LiCdPtSn (F-43m) / GGA-PBEsol / unit-cell edge length a: 6.508 Å / mass per unit volume: 10.44 g/cm^3 / mean nearest-neighbour (NN) spacing: 2.818 Å
ZrSnSe4 (Imma, No. 74), +2% isotropic strain within the (100) plane / GGA-PBE / unit-cell edge length a: 7.523 Å / b-axis length: 7.955 Å / cell parameter along the c axis: 11.44 Å / mass per unit volume: 5.103 g/cm^3 / mean nearest-neighbour (NN) spacing: 2.729 Å / shortest Se nearest-neighbour distance: 2.700 Å
Eu2NiGa12 (P4/nbm) / PBE+U / unit-cell edge length a: 6.095 Å / cell parameter along the c axis: 15.95 Å
Gd2Ru3Ge5 (Ibam) / PBE+U / unit-cell edge length a: 9.931 Å / b-axis length: 12.53 Å / cell parameter along the c axis: 5.814 Å
MnFe3PdNi3 (P4mm, No. 99), +0.5% uniaxial strain parallel to [110] / GGA-PBE / unit-cell edge length a: 2.624 Å / cell parameter along the c axis: 14.24 Å / mass per unit volume: 8.557 g/cm^3 / mean nearest-neighbour (NN) spacing: 2.531 Å / shortest Pd nearest-neighbour distance: 2.624 Å / maximum first-shell Pd–neighbour separation r_max: 2.741 Å
LaYAl2O6 (I-42m, No. 121) / GGA-PBEsol / unit-cell edge length a: 5.258 Å / cell parameter along the c axis: 7.538 Å / mass per unit volume: 6.021 g/cm^3 / mean nearest-neighbour (NN) spacing: 1.993 Å / shortest Y nearest-neighbour distance: 2.328 Å / maximum first-shell Y–neighbour separation r_max: 2.629 Å
ordered Sc0.75In0.25N (Pmmm, No. 47) / GGA-PBEsol / unit-cell edge length a: 3.204 Å / b-axis length: 4.528 Å / cell parameter along the c axis: 6.372 Å / mass per unit volume: 5.492 g/cm^3 / mean nearest-neighbour (NN) spacing: 2.238 Å
Be3AlPBi2 (P-6m2, No. 187) / GGA-PBE / unit-cell edge length a: 3.819 Å / cell parameter along the c axis: 11.15 Å / mass per unit volume: 5.930 g/cm^3 / mean nearest-neighbour (NN) spacing: 2.392 Å / shortest P nearest-neighbour distance: 2.107 Å / maximum first-shell P–neighbour separation r_max: 2.205 Å
TaN (P-62m, No. 189), +1% isotropic strain within the (0001) plane / GGA-PBEsol / unit-cell edge length a: 5.236 Å / cell parameter along the c axis: 2.884 Å / mass per unit volume: 14.19 g/cm^3 / mean nearest-neighbour (NN) spacing: 2.089 Å / shortest N nearest-neighbour distance: 2.052 Å / maximum first-shell N–neighbour separation r_max: 2.164 Å; vs experiment: unstrained TaN (ε, hexagonal, P-62m): a = 5.191, c = 2.906 Å, density = 14.3 g/cm³
CuMn7C2 (P4/mmm, No. 123) / DFT-LDA (remark: doubtful) / unit-cell edge length a: 5.228 Å / cell parameter along the c axis: 3.691 Å / mass per unit volume: 7.772 g/cm^3 / mean nearest-neighbour (NN) spacing: 1.999 Å
Zn2SiO4 (I-42d, No. 122), +1.5% isotropic strain within the (001) plane / r²SCAN / unit-cell edge length a: 7.129 Å / cell parameter along the c axis: 6.322 Å / mass per unit volume: 4.606 g/cm^3 / mean nearest-neighbour (NN) spacing: 1.736 Å / shortest Si nearest-neighbour distance: 1.641 Å / maximum first-shell Si–neighbour separation r_max: 1.641 Å; vs experiment: unstrained Zn2SiO4 (I-42d): a = 7.007, c = 6.464 Å (diffraction structure refinement); unstrained Zn2SiO4 (willemite, R-3): density = 3.9 g/cm³
Cd2HfTiO6 (R3, No. 146), +1% isotropic strain within the (0001) plane / GGA-PBEsol / unit-cell edge length a: 5.492 Å / cell parameter along the c axis: 13.78 Å / mass per unit volume: 7.571 g/cm^3 / mean nearest-neighbour (NN) spacing: 2.030 Å / shortest Cd nearest-neighbour distance: 2.215 Å / maximum first-shell Cd–neighbour separation r_max: 2.499 Å
Cd3S2Se (P3m1, No. 156), at 3 GPa / GGA-PBEsol / unit-cell edge length a: 4.121 Å / cell parameter along the c axis: 10.11 Å / mass per unit volume: 5.365 g/cm^3 / mean nearest-neighbour (NN) spacing: 2.506 Å
W2MoO9 (Cmmm), +1% biaxial strain in the (001) plane / GGA-PBE / unit-cell edge length a: 7.534 Å / b-axis length: 13.02 Å / cell parameter along the c axis: 3.825 Å / mass per unit volume: 5.378 g/cm^3 / mean nearest-neighbour (NN) spacing: 1.921 Å / shortest W nearest-neighbour distance: 1.912 Å
In2GaAlP2As2 (Pm, No. 6), +2.4% isotropic strain within the (010) plane / GGA-PBE / unit-cell edge length a: 6.938 Å / b-axis length: 4.056 Å / cell parameter along the c axis: 7.323 Å / mass per unit volume: 4.337 g/cm^3 / mean nearest-neighbour (NN) spacing: 2.496 Å / shortest As nearest-neighbour distance: 2.498 Å
PbCd2ZnSe4 (P3m1, No. 156), at 4.5 GPa / GGA-PBE / unit-cell edge length a: 4.148 Å / cell parameter along the c axis: 14.86 Å / mass per unit volume: 6.099 g/cm^3 / mean nearest-neighbour (NN) spacing: 2.573 Å / shortest Zn nearest-neighbour distance: 2.455 Å / maximum first-shell Zn–neighbour separation r_max: 2.476 Å
Al2PSb (R3m) / GGA-PBEsol / unit-cell edge length a: 4.105 Å / cell parameter along the c axis: 20.24 Å / mass per unit volume: 3.485 g/cm^3 / mean nearest-neighbour (NN) spacing: 2.450 Å / shortest Al nearest-neighbour distance: 2.372 Å / maximum first-shell Al–neighbour separation r_max: 2.657 Å
La2ScFeO6 (R-3, No. 148) / GGA-PBEsol / unit-cell edge length a: 5.562 Å / cell parameter along the c axis: 13.23 Å / mass per unit volume: 6.672 g/cm^3 / mean nearest-neighbour (NN) spacing: 2.026 Å
MgZn3SnO6 (R3m, No. 160), +1% uniaxial strain parallel to [1-100] / GGA-PBE / unit-cell edge length a: 3.405 Å / cell parameter along the c axis: 40.86 Å / mass per unit volume: 5.324 g/cm^3 / mean nearest-neighbour (NN) spacing: 2.025 Å / shortest Zn nearest-neighbour distance: 2.012 Å / maximum first-shell Zn–neighbour separation r_max: 2.280 Å
Ag3VO3 (I-43m) / PBE+U / unit-cell edge length a: 10.57 Å
Fe6PtNi (P4/mmm, No. 123) / GGA-PBEsol / unit-cell edge length a: 3.894 Å / cell parameter along the c axis: 6.213 Å / mass per unit volume: 10.38 g/cm^3 / mean nearest-neighbour (NN) spacing: 2.466 Å / shortest Fe nearest-neighbour distance: 2.441 Å / maximum first-shell Fe–neighbour separation r_max: 3.107 Å
K2Ca2AsSb (P4mm, No. 99) / GGA-PBE / unit-cell edge length a: 5.235 Å / cell parameter along the c axis: 8.067 Å / mass per unit volume: 2.667 g/cm^3 / mean nearest-neighbour (NN) spacing: 3.177 Å
MoSTe (R3m) / PBE+D3(BJ) / unit-cell edge length a: 3.324 Å / cell parameter along the c axis: 18.94 Å / mass per unit volume: 7.027 g/cm^3 / mean nearest-neighbour (NN) spacing: 2.515 Å
TiOF2 (P4/mmm, No. 123), at 6 GPa / DFT-LDA / unit-cell edge length a: 3.802 Å / cell parameter along the c axis: 3.614 Å / mass per unit volume: 3.238 g/cm^3 / mean nearest-neighbour (NN) spacing: 1.854 Å / shortest O nearest-neighbour distance: 1.807 Å / maximum first-shell O–neighbour separation r_max: 1.807 Å; vs experiment: TiOF2 (cubic, Pm-3m) at ambient pressure: density = 3.09 g/cm³ (X-ray diffraction)
Y2InGaO6 (P-6m2) / GGA-PBEsol / unit-cell edge length a: 3.590 Å / cell parameter along the c axis: 11.81 Å / mass per unit volume: 5.776 g/cm^3 / mean nearest-neighbour (NN) spacing: 2.059 Å / shortest Y nearest-neighbour distance: 2.274 Å / maximum first-shell Y–neighbour separation r_max: 2.295 Å
FeCoPtNi (Pmmm, No. 47), -0.75% uniaxial strain parallel to [010] / GGA-PBEsol / unit-cell edge length a: 3.602 Å / b-axis length: 3.589 Å / cell parameter along the c axis: 3.703 Å / mass per unit volume: 12.78 g/cm^3 / mean nearest-neighbour (NN) spacing: 2.543 Å / shortest Ni nearest-neighbour distance: 2.543 Å
ordered Si1.5Ge0.5C (Cm, No. 8), -1.6% isotropic strain within the (001) plane / GGA-PBEsol / unit-cell edge length a: 14.31 Å / b-axis length: 3.083 Å / mass per unit volume: 3.934 g/cm^3 / mean nearest-neighbour (NN) spacing: 1.967 Å / shortest C nearest-neighbour distance: 1.872 Å
15R-SiC (R3m, No. 160), -0.5% isotropic strain within the (0001) plane / r²SCAN / unit-cell edge length a: 3.063 Å / cell parameter along the c axis: 37.81 Å / mass per unit volume: 3.252 g/cm^3 / mean nearest-neighbour (NN) spacing: 1.877 Å / shortest C nearest-neighbour distance: 1.876 Å / maximum first-shell C–neighbour separation r_max: 1.893 Å; vs experiment: unstrained SiC (15R, R3m): density = 3.21 g/cm³; unstrained SiC (15R1 (cchch stacking), R3m): a = 3.073, c = 37.7 Å (hexagonal axes)
BaMnPBi (I4/mmm, No. 139), -1.5% uniaxial strain parallel to [001] / GGA-PBE (remark: not the ground state) / unit-cell edge length a: 4.406 Å / cell parameter along the c axis: 22.75 Å / mass per unit volume: 6.502 g/cm^3 / mean nearest-neighbour (NN) spacing: 2.884 Å / shortest P nearest-neighbour distance: 2.452 Å / maximum first-shell P–neighbour separation r_max: 2.452 Å
SrNbO2Se (P4/mmm), at 15 GPa / DFT-LDA / unit-cell edge length a: 3.945 Å / cell parameter along the c axis: 4.875 Å / mass per unit volume: 6.380 g/cm^3 / mean nearest-neighbour (NN) spacing: 2.229 Å / shortest Nb nearest-neighbour distance: 1.972 Å / maximum first-shell Nb–neighbour separation r_max: 1.972 Å
InGaAl2O6 (Pm) / GGA-PBEsol / unit-cell edge length a: 5.989 Å / b-axis length: 3.052 Å / cell parameter along the c axis: 12.15 Å / mass per unit volume: 5.160 g/cm^3 / mean nearest-neighbour (NN) spacing: 1.868 Å / conventional unit cell angle β: 104.1 degrees
Nb5N6 (P63/mcm) / GGA-PBEsol / unit-cell edge length a: 5.179 Å / cell parameter along the c axis: 10.31 Å / mass per unit volume: 7.608 g/cm^3 / mean nearest-neighbour (NN) spacing: 2.138 Å / shortest Nb nearest-neighbour distance: 2.129 Å / maximum first-shell Nb–neighbour separation r_max: 2.182 Å; vs experiment: a = 5.193, c = 10.38 Å (diffraction)